1. wurtzite ZnO in P63mc: HSE06@PBE theoretical lowest direct band-gap energy E<sub>dir</sub> 2.581 eV; vs observed: band gap = 3.44 eV (wurtzite, low temperature)
2. LiNO2 (010) in Imm2, No. 44, 12.9 Å film: HSE06@PBE theoretical lowest direct band-gap energy E<sub>dir</sub> 3.815 eV
3. LiAlF<sub>4</sub> (lithium aluminum tetrafluoride), (110) film, t ≈ 9 Å, outermost F atoms replaced with Cl: HSE06@PBE theoretical lowest direct band-gap energy E<sub>dir</sub> 6.788 eV
4. 1T-stannic sulfide, sheet, 2-layer: HSE06@PBE theoretical lowest direct band-gap energy E<sub>dir</sub> 2.549 eV; vs observed: bulk SnS2 (CdI2 type (C6), P-3m1): smallest direct gap = 2.88 eV (direct transition, optical absorption)
5. Sb2O3 in Pccn, (001) surface, 8.1 Å film: DFT (PBEsol) theoretical lowest direct band-gap energy E<sub>dir</sub> 2.145 eV; vs observed: bulk Sb2O3 (orthorhombic, Pccn): optical gap = 3.3 eV
6. tetragonal silicon(IV) sulfide (110) in I-42d, film thickness 9.7 Å: DFT (r2SCAN) theoretical lowest direct band-gap energy E<sub>dir</sub> 2.836 eV
7. Hf2N2O in C2/m, (100) surface, 17.8 Å film: PBE0+D3(BJ) theoretical lowest direct band-gap energy E<sub>dir</sub> 3.940 eV
8. InS (indium(II) sulfide) in C2/m: r²SCAN+D4 theoretical lowest direct band-gap energy E<sub>dir</sub> 2.042 eV; vs observed: InS (orthorhombic, Pnnm): smallest direct gap = 2.58 eV (single crystal, 10 K, optical absorption)